- intermetallic Ti$_{3}$Sn (space group Pm$\bar{3}$m): DFT-LDA (remark: doubtful: the average over energy may be far from the value at the Fermi level itself, and can even change the other way) N(E) within ~0.2 eV of E$_{F}$ 1.463 states/eV per atom
- cesium lithium manganese hydride Cs$_{2}$LiMnH$_{6}$ (space group P$\bar{3}$m1): hybrid DFT (HSE06) magnetization M 0.20 μB/atom
- MnSbS$_{2}$Br (space group C2/m): WC magnetization M 1.00 μB/atom
- rhombohedral copper scandium oxide: hybrid DFT (HSE06) computed E$_{g}$^dir 3.684 eV, G$_{Hill}$ 50.34 GPa, Young's modulus E in the Hill approximation 135.5 GPa, elastic modulus C$_{11}$ 227.7 GPa, elastic modulus C$_{12}$ 70.67 GPa, elastic modulus C$_{13}$ 97.00 GPa [experimental value: optical gap 3.88 eV (3-layer polytype, powder, UV-vis absorption spectra)]
- tungsten silicide W$_{2}$Si (space group P$\bar{3}$1m), (0001) biaxial strain, ε = +2%: DFT-LDA N(E) within ~0.2 eV of E$_{F}$ 0.417 states/eV per atom, E$_{strain}$ 5.198 meV atom⁻¹, mean in-plane normal stress in the tension-positive convention 2.297 GPa
- intermetallic ScMn$_{2}$Ga$_{4}$ (space group I4/mmm): rev-vdW-DF2 N(E) within ~0.2 eV of E$_{F}$ 0.627 states/eV per atom, spin polarization near the Fermi level 0.18 %, maximum spin magnetic moment on a single atom 2.357 μB
- intermetallic TaRhAuZn (space group I$\bar{4}$m2): DFT (r2SCAN) formation energy per atom -0.23 eV atom⁻¹
- TiTeSe (space group P$\bar{3}$m1): r2SCAN+rVV10 N(E) within ~0.4 eV of E$_{F}$ 0.422 states/eV per atom
- indium gallium nitride InGa$_{6}$N$_{7}$ (space group R3m), -0.5% [1$\bar{1}$00] uniaxial strain: DFT (PBEsol) electron effective mass m* 0.13 mₑ
- ruthenium gold phosphide RuAuP (space group F$\bar{4}$3m): PBEsol+DMFT highest long-lived on-site d-electron moment in the paramagnetic (PM) phase 0.105 μB, largest unscreened (instantaneous) d-shell local moment 1.490 μB, ratio of the quasiparticle effective mass to the band mass 1.125
- Bi$_{3}$SbSe$_{2}$Te$_{4}$ (space group Pm): r2SCAN+D3(BJ) formation energy per atom -0.31 eV atom⁻¹
- Ba2ZrS2Te2 (space group I4/mmm), +3% uniaxial strain along [001], other dimensions held: DFT (r2SCAN) E$_{strain}$ 5.736 meV atom⁻¹, uniaxial stress (tension positive) 1.874 GPa
- VZnGa2 (space group I-4m2), -1.2% uniaxial strain along [001]: vdW-DF3-opt2 cell volume per atom 14.2 Å³/atom
- intermetallic Ta$_{8}$Nb$_{3}$ (space group C2/m), (001) biaxial strain, ε = -1%: DFT (PBEsol) cell volume per atom 17.5 Å³/atom
- InTe (space group Fm-3m): DFT (PBEsol) cell volume per atom 29.2 Å³/atom [experimental value: volume 29.22 Å³/atom (diffraction)]
- strontium manganese iron oxide Sr$_{3}$MnFeO$_{7}$ (space group Cmmm): HSE12s computed band-gap energy 0.00 eV
- intermetallic TiNi$_{6}$Zn (space group P$\bar{6}$m2): DFT (PBEsol) magnetization M 0.05 μB/atom
- Bi12ZrO20 (space group I23): DFT (PBEsol) cell volume per atom 16.0 Å³/atom
- intermetallic Ni$_{3}$Cu$_{7}$ (space group Cm): hybrid DFT (HSE06) N(E) within ~0.2 eV of E$_{F}$ 0.350 states/eV per atom
- Ta2WS2Se4 (space group P3m1): rev-vdW-DF2 N(E) within ~0.2 eV of E$_{F}$ 0.551 states/eV per atom
- LaFBr$_{2}$ (space group P6$_{3}$/mmc), at the lattice parameters of LaFI$_{2}$: DD-PBE0 computed band-gap energy 6.65 eV
- intermetallic NbRu$_{4}$Al$_{3}$ (space group Cmmm), under biaxial strain of +1.6% in the (100) plane, other dimensions fixed: DFT (r2SCAN) average distance from each atom to its closest neighbor 2.639 Å, minimum first-shell coordination distance d$_{min}$ of Nb 2.685 Å, largest Nb–ligand distance in the first coordination shell 3.109 Å
- rock-salt scandium nitride (space group Fm$\bar{3}$m), under biaxial strain of +1.5% in the (110) plane, other dimensions fixed: hybrid DFT (HSE06) computed band-gap energy 0.90 eV [experimental value: unstrained ScN (Fm-3m): band gap 0.9 eV]
- Zr3Sn (space group P63/mmc): DFT (PBEsol) cell volume per atom 21.5 Å³/atom [experimental value: Zr3Sn (Pm-3n): volume 22.31 Å³/atom (diffraction)]